Simulation summary

As2Ge (space group Pa-3) by HSE06 -> theoretical band gap Eg 0.00 eV [measured: As2Ge (orthorhombic As2Ge type, Pbam): band gap 1.06 eV]
GaSn2Zr5 (space group I4/mcm) by PBEsol -> atomic volume 20.9 Å³/atom
Cl5P (space group P21/c) by optB88-vdW (remark: doubtful: it includes the strain energy of another functional's geometry) -> formation enthalpy -0.72 eV/atom [measured: Cl5P (P4/n): formation enthalpy -106 kcal/mol (relative to white phosphorus)]
FeGa2Ir3 (space group P4/mmm) by SevenNet-0 (machine-learned potential) -> formation enthalpy -0.31 eV/atom
TiNi6Pb (space group P4/mmm), on the lattice of TiNi6Ge by r²SCAN -> average nearest-neighbor distance 2.455 Å, average distance from the Pb site to its 12 nearest neighbors 2.562 Å
S2Sc3Se2 (space group C2/m), -1% strain applied along the [010] axis by r²SCAN -> lattice parameter a 13.99 Å, unit-cell parameter b 3.758 Å, unit cell dimension c 6.590 Å, theoretical density 3.808 g/cc, average nearest-neighbor distance 2.604 Å, shortest Sc–X distance (X in the first shell) 2.545 Å
Co2FeGe (space group P4/mmm) by MACE-MPA-0 (machine-learned potential) -> atomic volume 11.7 Å³/atom
CoGa6La (space group P4/mmm) by PBEsol -> bulk modulus B 94 GPa
HfSn4Se10 (space group P-3m1), +1.5% biaxial strain in the (0001) plane by r2SCAN+D3(BJ) -> average electron effective mass 0.47 m₀
Pb2CdSnTe4 (space group R3m), -1% uniaxial strain along [0001] by LDA -> theoretical smallest valence-to-conduction band gap at the same k-point 0.562 eV
Ag2CuO (space group C2/m) by r²SCAN -> lattice parameter a 4.938 Å, unit-cell parameter b 9.302 Å, unit cell dimension c 4.822 Å, theoretical density 8.937 g/cc, average nearest-neighbor distance 2.166 Å, interaxial angle β in the conventional cell 97.81 degrees
CoMnPtSn (space group F-43m) by MACE-MPA-0 (machine-learned potential) (remark: without LO-TO splitting) -> top zone-centre optical mode 190 1/cm
KRbSeZn (space group F-43m) by r²SCAN -> theoretical smallest valence-to-conduction band gap at the same k-point 2.129 eV
BaSrSb2O6 (space group Cm) by r²SCAN (remark: doubtful) -> hole effective mass mh* harmonically averaged over directions 0.727 m₀
AuMn2Ni2 (space group P4/mbm) by SevenNet-l3i5 (machine-learned potential) (remark: doubtful: it relaxed to a cell whose proportions differ from the given one's by over 8%) -> formation enthalpy -0.02 eV/atom
Cs2PbS4Zn2 (space group C2/m), (001) in-plane biaxial strain of -0.8% by PBEsol -> strong-absorption onset (α = 10 μm⁻¹) 2.991 eV, reflectance at 589 nm 23.65 %, refractive index at a wavelength of 589 nm 2.893, imaginary part of the refractive index at 589 nm 0.018, refractive index at a wavelength of 193 nm 1.986, imaginary part of the refractive index at 193 nm 1.517
Cu7Ni (space group Fm-3m) by EAM (force field) -> atomic volume 11.7 Å³/atom
CMoSi2TiY2 (space group Cm) by PBEsol -> electronic density of states near the Fermi level (within about 0.2 eV) 0.634 states/eV per atom
Cl3CsIIn2Tl (space group P1), ordered, space group P1, 45% unlike pairs by r²SCAN -> theoretical density 4.508 g/cc, average nearest-neighbor distance 2.949 Å, lattice parameter a 8.654 Å, unit-cell parameter b 8.736 Å, unit cell dimension c 8.837 Å
Ta3Au2 (space group I4/mmm) by EAM (force field) (remark: doubtful: it relaxed to a cell whose proportions differ from the given one's by over 8%) -> atomic volume 18.2 Å³/atom
AuHfNi2Zr (space group Cmmm) by PET-OMat-S (machine-learned potential) -> atomic volume 16.3 Å³/atom
CTe2 (space group P42/mnm) by rVV10 -> atomic volume 35.0 Å³/atom
Fe5Pb (space group Cmmm) by r²SCAN -> electronic density of states near the Fermi level (within about 0.2 eV) 0.663 states/eV per atom, spin polarization ratio near the Fermi energy -53.15 %, largest atomic spin magnetic moment 2.821 μB
C10H4Cl4N2O2 (space group C2/c), at 4.5 GPa by r2SCAN+D3(BJ) -> atomic volume 11.0 Å³/atom [measured: C10H4Cl4N2O2 (C2/c) at ambient pressure: volume 13.57 Å³/atom (173 K, diffraction)]
δ′-NbN (space group P63/mmc), +3.38% shear strain between [0001] and [1-100] by BLYP -> electronic density of states near the Fermi level (within about 0.2 eV) 0.223 states/eV per atom, average electron speed at the Fermi level 4.096 10⁵ m/s, energy difference ΔE with respect to the unstrained lattice 6.681 meV/atom, σ_shear 5.691 GPa
Cs4Au2BiP (space group Amm2) by PET-OMat-S (machine-learned potential) -> formation enthalpy -0.46 eV/atom
Ag2AsSbSe4 (space group Imma) by N12 -> formation enthalpy -0.06 eV/atom
F5Na (space group I41/amd), at 20 GPa by PBEsol -> median of the optical transition energies 1.292 eV
Al2Co8MoNb (space group P3m1) by SevenNet-l3i5 (machine-learned potential) -> atomic volume 12.2 Å³/atom
MoS2Se2Ti (space group P3m1), +1.5% strain applied along the [11-20] axis by rVV10 -> electronic density of states near the Fermi level (within about 0.2 eV) 0.331 states/eV per atom, energy difference ΔE with respect to the unstrained lattice 1.712 meV/atom, uniaxial stress σ (positive in tension) 1.871 GPa
Cd2Sn2Sr (space group P21/m), fixed SrZn2Sn2 cell by HSE06 -> electronic density of states near the Fermi level (within about 0.2 eV) 0.134 states/eV per atom
Nb3VS8 (space group P-6m2) by r2SCAN+rVV10 -> formation enthalpy -1.25 eV/atom